PBE+D3(BJ) predicts that Pt3S2Se4 (C2/m) has a volume of 19.0 Å³ per atom.
MACE-MPA-0 (machine-learned potential) predicts that Mn3Pt (P63/mmc) has a volume of 13.5 Å³ per atom. As measured, Mn3Pt (Pm-3m) has a volume of 14.08 Å³/atom (diffraction).
revPBE gives Ba2SbVO6 (Pm) a volume of 19.1 Å³ per atom.
DFT (PBE) gives bcc iron a volume of 11.3 Å³ per atom. In the lab, it shows a volume of 11.64 Å³/atom (10 K, diffraction).
DFT (PBEsol) predicts that PbGa2O4 (Ama2) has a volume of 15.1 Å³ per atom. Measurements on it find a volume of 15.07 Å³/atom (diffraction).
DFT (PBEsol) gives Na2AlGaF8 (Amm2) a volume of 12.6 Å³ per atom.
PET-OMat-S (machine-learned potential) gives InGaNAs (P3m1) a volume of 19.5 Å³ per atom.
DFT (PBE) predicts that K2AuBi (Cmcm) has a volume of 36.9 Å³ per atom.
DFT (PBEsol) predicts that chalcopyrite ZnSnP2 (I-42d) has a volume of 22.3 Å³ per atom.
r2SCAN meta-GGA predicts that Li2VMoO4 (P-1) has a volume of 8.6 Å³ per atom.
PBE+D3 predicts that bismuth pentafluoride (BiF5) (I4/m) has a volume of 15.7 Å³ per atom. As measured, it has a volume of 15.26 Å³/atom (diffraction).
SevenNet-0+D3(BJ) (machine-learned potential) predicts that Sb4Se3Te3 (Cm) has a volume of 28.8 Å³ per atom.